Simulation summary

## Cs3K2IrO6 in C2/m
r2SCAN results
O 2p orbital occupancy per atom: 5.0
occupied O 2p band centre relative to E_F: -2.41 eV

## TiMnCsBr6 in C2
r²SCAN+U+rVV10 results
average atomic basin volume of cesium from Bader analysis: 39.5 Å^3
average atomic basin volume of manganese from Bader analysis: 12.2 Å^3
average atomic basin volume of titanium from Bader analysis: 10.4 Å^3
average atomic basin volume of bromine from Bader analysis: 38.1 Å^3

## CaLaCu2Ga2 in P-3m1
r2SCAN results
bare Drude plasma energy: 4.73 eV
smallest principal value of unscreened ħω_p: 3.65 eV
position of the lowest plasmon resonance: 12.55 eV
localised surface plasmon Q factor (−ε_1/ε_2) for 633 nm light: 1.1
solar energy absorption of an opaque layer: 34 %
T_lum (film thickness 10 nm): 46 %

## Zn4Gd8Ba5O21 in I4/m
r2SCAN results
electric field gradient V_zz at Zn: 3.44 ×10²¹ V/m²
(V_xx − V_yy)/V_zz at the Zn site: 0.32
size of the Zn NMR quadrupolar coupling C_Q: 10.1 MHz
highest zero-field quadrupole resonance frequency of the Zn nuclei: 2.98 MHz

## Pd2Fe2La3Ge4 in Immm
r2SCAN results
maximum sphere-projected spin moment: 2.81 μ_B

## InAgFr2F6 in Fm-3m
r²SCAN shifted to the HSE06 gap results
energy at which direct absorption first reaches 10 per micrometre: 6.76 eV
linear absorption coefficient (direct transitions, 589 nm): 0.00 per μm
maximum theoretical PV efficiency for a 0.5-micrometer-thick absorber (direct absorption only): 0.0 %

## MnLaSrO4 in Cmcm
r²SCAN+U results
local magnetic moment on Mn: 3.37 μ_B
experiment: MnLaSrO4 (alloy, I4/mmm): ordered moment = 3.3 μB (for Mn, powder neutron diffraction)

## GaLa2Sb4 in P-4m2
r²SCAN+rVV10 results
electric field gradient V_zz at La: -4.81 ×10²¹ V/m²
(V_xx − V_yy)/V_zz at the La site: 0.41
size of the La NMR quadrupolar coupling C_Q: 24.0 MHz
highest zero-field quadrupole resonance frequency of the La nuclei: 5.04 MHz
electric field gradient V_zz at Ga: -0.52 ×10²¹ V/m²
(V_xx − V_yy)/V_zz at the Ga site: 0.00

## C10H10N2S6 in P-1
r²SCAN+rVV10 results
average atomic basin volume of carbon from Bader analysis: 9.1 Å^3
average atomic basin volume of hydrogen from Bader analysis: 6.5 Å^3
average atomic basin volume of nitrogen from Bader analysis: 10.5 Å^3
average atomic basin volume of sulfur from Bader analysis: 26.7 Å^3

## PtZr3O in Cmcm
r2SCAN results
bare Drude plasma energy: 3.23 eV
smallest principal value of unscreened ħω_p: 2.82 eV
position of the lowest plasmon resonance: 14.70 eV
solar energy absorption of an opaque layer: 43 %
T_lum (film thickness 10 nm): 20 %
spectral extent of optical hyperbolicity: 0.00 eV

## AcNbVO6 in C2
r²SCAN+U results
magnetic moment: 0.11 μB per atom

## Cr4Gd3LaO12 in Pm
r²SCAN+U results
d_NN(Cr–O): 1.97 angstrom
d_NN(Gd–O): 2.29 angstrom
d_NN(La–O): 2.38 angstrom

## Ni2TiMg in P4/mmm
r2SCAN results
DOS(E_F): 0.72 per eV per atom

## Sc7Cu2Te2 in Imm2
r2SCAN results
shear modulus: 39.9 GPa
E: 101 GPa
lateral contraction ratio ν: 0.27
volumetric mass density: 4.76 g cm⁻³
incompressibility K: 73.7 GPa
universal elastic anisotropy index: 0.24

## Be2AgRbF6 in C2/c
r²SCAN shifted to the HSE06 gap results
long-wavelength index of refraction: 1.45
ε_∞: 2.09
real part of the complex refractive index at 589 nm: 1.45
long-wavelength refractive-index anisotropy: 0.013
Δn at 589 nm: 0.013
Abbe's number: 93

## AuPt2Fe in R-3m
r2SCAN results
average atomic basin volume of iron from Bader analysis: 10.4 Å^3
average atomic basin volume of platinum from Bader analysis: 17.0 Å^3
average atomic basin volume of gold from Bader analysis: 16.6 Å^3

## Al2Ga3Sc in Cmmm
r2SCAN results
N_3d(E_F) of Sc in states/(eV·Sc atom): 0.42
N_4s(E_F) of Ga in states/(eV·Ga atom): 0.084
N_4p(E_F) of Ga in states/(eV·Ga atom): 0.18
N_3p(E_F) of Al in states/(eV·Al atom): 0.14

## Zn3Au in P63/mmc
r2SCAN results
N_5d(E_F) of Au in states/(eV·Au atom): 0.036
N_3d(E_F) of Zn in states/(eV·Zn atom): 0.004

## CuIrHf2 in Fm-3m
r2SCAN results
bare Drude plasma energy: 4.36 eV
position of the lowest plasmon resonance: 15.61 eV
localised surface plasmon Q factor (−ε_1/ε_2) for 633 nm light: 0.34
solar energy absorption of an opaque layer: 45 %
T_lum (film thickness 10 nm): 43 %
mean ε2 over 800–2500 nm (interband only, no Drude term): 35

## Ba3Sc2TeO9 in P63mc
r²SCAN shifted to the HSE06 gap results
long-wavelength index of refraction: 1.95
ε_∞: 3.79
real part of the complex refractive index at 589 nm: 1.98
long-wavelength refractive-index anisotropy: 0.012
Δn at 589 nm: 0.013
Abbe's number: 41

## C6H7NS in Pc
r²SCAN+rVV10 results
linear pressure coefficient of E_g: -213 meV/GPa
theoretical derivative of the band gap with respect to ln V: 2.03 eV
theoretical derivative of the smallest direct gap with respect to ln V: 1.63 eV
incompressibility K: 9.5 GPa

## AcDyRb2Se4 in P2/m
r²SCAN+rVV10 results
electron effective mass along the b axis: 0.49 m₀
m_e*[100]: 0.53 m₀
conduction-band effective mass normal to the (001) plane: 0.76 m₀

## Rh5CoTa4 in P-1
r2SCAN results
d_NN(Ta–Co): 2.60 angstrom
d_NN(Ta–Rh): 2.61 angstrom

## Na2CoCuH6 in P-3m1
r²SCAN shifted to the HSE06 gap results
refractive index perpendicular to the c axis at 589 nm: 1.95
c-axis refractive index at 589 nm: 2.84